Simulation summary

In experiments on SiC (P63mc), the volume is 10.34 Å³/atom (8-layer polytype, diffraction). With DFT (PBEsol), we obtain for 8H-silicon carbide a volume per atom of 10.4 Å3/atom.
With r2SCAN meta-GGA, we obtain for monoclinic In₃AlAsSb₃ (No. 6) a volume per atom of 32.0 Å3/atom.
Calculations on rhombohedral InGa₆P₇ (No. 160) (biaxially strained by -2% in the (0001) plane) with HSE06 hybrid DFT yield a volume per atom of 20.5 Å3/atom.
Calculations on rhombohedral KFe₂IO₆ (No. 146) with r²SCAN+rVV10 yield a volume per atom of 12.7 Å3/atom.